Formula	Space group	Case	Functional	Remark	Result	observed
monoclinic Ta2Nb2V3N7	C2/m	-1.2% biaxial strain in the (001) plane	PET-OMAD-S (machine-learned potential)	-	volume 10 Å³ per atom	-
B2 ZrRu	Pm-3m	+2.4% biaxial strain in the (001) plane, other dimensions held	PET-OMAD-S (machine-learned potential)	-	energy relative to the unstrained cell 25.72 meV/atom; mean in-plane stress, positive in tension 9.764 GPa	-
monoclinic MgCuO2	Cm	-	DFT (PBE)	-	mean distance from the Cu site to its 4 nearest neighbours 1.987 Å	-
SnPtS4	P-3m1	-	LDA+SOC	-	mean electron effective mass 0.39 electron masses	-
ZnMnSeS	P3m1	+1.6% biaxial strain in the (0001) plane	PBE+U	-	net magnetic moment 1.2 μB per atom	-
tetragonal YScInN3	I4mm	-1% biaxial strain in the (100) plane	PET-OMAD-S (machine-learned potential)	without LO-TO splitting	highest zone-center phonon frequency 601 cm⁻¹	-
tetragonal LaTiO2Te	P4/mmm	-	DFT-LDA	doubtful	largest spin moment on one atom 0.000 μB	-
cubic Hf3NbO8	Pm-3m	+1.5% biaxial strain in the (001) plane	r2SCAN meta-GGA	-	volume 11 Å³ per atom	-
rock-salt PbTe	Fm-3m	-	PBE+SOC	-	volume 35 Å³ per atom	volume 33.60 Å³/atom (diffraction)
W4S7Se	P3m1	-	HSE06@PBE	-	calculated band gap 1.2 eV	-
monoclinic Li2MnO3	-	at 3 GPa	DFT-LDA	-	longest distance from Mn to its first shell of neighbours 1.880 Å; change in volume -2.154 %	-
rutile-type ZrO2	-	-	HSE06@PBE	-	calculated smallest direct gap 5.625 eV	ZrO2 (monoclinic, P21/c): smallest direct gap 5.3 eV (electron energy loss spectroscopy)